First-principles data

Calculations on Al7CdSr2 (space group P-4m2) with HSE06 yield a formation energy of -0.26 eV/atom.
With LDA, we obtain for SnZrSe4 (space group Imm2) (remark: doubtful: it includes the strain energy of another functional's geometry) a formation energy of -0.82 eV/atom.
Calculations on InCrF6 (space group R-3) with MACE-MPA-0 (machine-learned potential) yield a Voigt–Reuss–Hill shear modulus of 30.23 GPa, a VRH Young's modulus of 67.16 GPa, a C11 of 63.01 GPa, a C12 of -12.38 GPa, a C13 of 24.22 GPa and a C33 of 91.69 GPa.
Calculations on Pt4MgCa2Ge3 (space group P-4m2) ((110) in-plane biaxial strain of -2%) with AM05 yield an average DOS within approximately ±0.2 eV of the Fermi level of 0.498 states/eV per atom.
Calculations on C16H4I4N4 (space group P-1) with CAM-B3LYP+SOC yield a calculated direct gap Eg,dir of 4.780 eV.
With r2SCAN+D3(BJ), we obtain for VTe3 (space group Cmcm) (under 2 GPa pressure) a longest V–neighbour distance in the first coordination sphere of 2.885 Å and a ΔV/V of -4.119 %.
With SevenNet-l3i5 (machine-learned potential), we obtain for CoLuGe3 (space group I4mm) an atomic volume of 17.7 Å³/atom.
With HSE06, we obtain for BiLu2O2 (space group I4/mmm) a calculated bandgap energy of 0.00 eV. Experiment gives BiLu2O2 (I4/mmm) a band gap of 0 eV (ThCr2Si2 type, a metal, no gap).
With MACE-MPA-0 (machine-learned potential), we obtain for SrPb2Sb2 (space group R-3m) a bulk elastic modulus of 17 GPa.
With HSE06, we obtain for Cd2GeO4 (space group Pbam) a calculated direct gap Eg,dir of 2.209 eV.
With PBEsol, we obtain for AlMg2SbN4 (space group Pmn2_1) (under uniaxial strain of -1.5% in the [001] direction) a reciprocal of the direction-averaged inverse hole effective mass of 1.434 m₀, an E_strained − E_unstrained of 1.734 meV atom⁻¹ and a uniaxial stress (tension positive) of -2.795 GPa.
Calculations on BiLi3S4 (space group I4/mmm) with LDA yield an average DOS within approximately ±0.2 eV of the Fermi level of 0.774 states/eV per atom.
Calculations on L12 TiPd3 (space group Pm-3m) (+1.2% biaxial strain in the (111) plane) with PBEsol yield an atomic volume of 14.7 Å³/atom. Experiment gives unstrained TiPd3 (Pm-3m) a volume of 13.94 Å³/atom (diffraction).
Calculations on Ni3PdCo3Fe7 (space group P4mm) with PBEsol yield a net spin moment of 1.82 Bohr magnetons per atom.
Calculations on CaMgTi2O6 (space group Pmn21) with PBEsol (remark: doubtful) yield a CBM effective mass of 1.00 m₀.
Calculations on TeAsI (space group Pm) (ordering with Pm symmetry, 67% of pairs unlike) with HSE06+D3 yield an atomic volume of 32.8 Å³/atom.